{"formula": "FePdPt4P", "sg": "#123", "xc": "r2SCAN", "incompressibility [GPa]": 230}
{"formula": "CaPd2Ga2", "sg": "P4/nmm", "xc": "r2SCAN", "ε2^inter(3 eV)": 5.0, "ε2^inter(5 eV)": 5.7}
{"formula": "MgIr4ZnGa2", "sg": "P4/mmm", "case": "193Ir Mössbauer spectrum", "xc": "r2SCAN", "Ir isomer shift relative to Ir metal [mm/s]": -1.04}
{"formula": "Sr2Rh5Zn12", "sg": "#166", "xc": "r2SCAN", "Sr 4d projected DOS at the Fermi level (states/eV per Sr atom)": 0.96, "Rh 4d projected DOS at the Fermi level (states/eV per Rh atom)": 1.11, "Zn 3d projected DOS at the Fermi level (states/eV per Zn atom)": 0.015}
{"formula": "Sc6AgIn5", "sg": "P2/m", "xc": "r2SCAN", "3d orbital population per Sc atom (occupied states)": 1.9, "band center ε_3d − EF of occupied Sc states [eV]": -1.60, "4d orbital population per Ag atom (occupied states)": 9.8, "band center ε_4d − EF of occupied Ag states [eV]": -5.11, "5s orbital population per In atom (occupied states)": 1.2, "band center ε_5s − EF of occupied In states [eV]": -6.04}
{"formula": "CsAlP2Se4S3", "sg": "#5", "xc": "r2SCAN+rVV10", "effective mass of electrons at an angle of 3° to the crystallographic a axis [m₀]": 0.89, "electron effective mass along the b axis [m₀]": 2.5, "conduction-band effective mass at 3° from the normal to the (001) plane [m₀]": 2.7}
{"formula": "Zr3Ir2CuZnAl2", "sg": "#38", "xc": "r2SCAN", "principal component of the electric field gradient at the copper site [×10²¹ V/m²]": 3.46, "asymmetry parameter of the electric field gradient at Cu": 0.23, "abs(CQ) for Cu [MHz]": 18.4, "Cu NQR frequency ν_NQR (highest line) [MHz]": 9.29, "principal component of the electric field gradient at the zinc site [×10²¹ V/m²]": 2.60, "asymmetry parameter of the electric field gradient at Zn": 0.97}
{"formula": "BaAg2GaSn", "sg": "#129", "xc": "r2SCAN", "asymmetry parameter of the electric field gradient at Sn": 0.00}
{"formula": "Y3Ru2Tl", "sg": "#123", "xc": "r2SCAN", "Y 4d projected DOS at the Fermi level (states/eV per Y atom)": 0.39, "Ru 4d projected DOS at the Fermi level (states/eV per Ru atom)": 0.46, "Tl 6s projected DOS at the Fermi level (states/eV per Tl atom)": 0.033, "Tl 6p projected DOS at the Fermi level (states/eV per Tl atom)": 0.46}
{"formula": "Ba2ErCl7", "sg": "#14", "xc": "r2SCAN+rVV10", "mean atomic volume [Å³ per atom]": 27.3, "lab value": "volume 27.70 Å³/atom (300 K, diffraction)"}
{"formula": "Cm4VO4Se4", "sg": "C2/m", "xc": "r2SCAN", "mean Bader volume per curium atom [Å3]": 18.3, "⟨V_Bader⟩(V) [Å3]": 9.0, "⟨V_Bader⟩(O) [Å3]": 11.8, "⟨V_Bader⟩(Se) [Å3]": 33.1}
{"formula": "calcium orthovanadate", "sg": "#12", "xc": "r2SCAN", "electron DOS effective mass [m₀]": 3.8, "effective density of states at the conduction band edge at room temperature [cm⁻³]": 1.8e+20, "spacing of the two lowest CBs [eV]": 0.28, "hole effective mass mh* [m₀]": 3.2, "mdh* [m₀]": 5.5, "valence band effective density of states Nv at room temperature [cm⁻³]": 3.2e+20}
{"formula": "Ti2FeIr9", "sg": "P4/mmm", "xc": "r2SCAN", "Ti 3d projected DOS at the Fermi level (states/eV per Ti atom)": 0.38, "Fe 3d projected DOS at the Fermi level (states/eV per Fe atom)": 0.38, "Ir 5d projected DOS at the Fermi level (states/eV per Ir atom)": 0.72}
{"formula": "ScMg4Pd5", "sg": "#123", "xc": "r2SCAN", "σ_abs/V for a small spherical nanoparticle in water at λ = 400–700 nm [μm²/μm³]": 29, "σ_abs/V for a small spherical nanoparticle in water at λ = 700–1350 nm [μm²/μm³]": 4.6}
{"formula": "Ca3SbBO3", "sg": "#194", "xc": "r2SCAN", "B/G": 1.46, "speed of longitudinal sound waves [km s⁻¹]": 6.10, "S-wave velocity VS [km s⁻¹]": 3.65, "average elastic wave velocity vm [km s⁻¹]": 4.04, "Debye temperature θD [K]": 457, "minimum lattice thermal conductivity [W m⁻¹ K⁻¹]": 1.1}
{"formula": "Y3RhIr2In2Sn", "sg": "#38", "xc": "r2SCAN", "Re(ε) at 633 nm": 1.6, "imaginary part of the dielectric function at 633 nm": 12}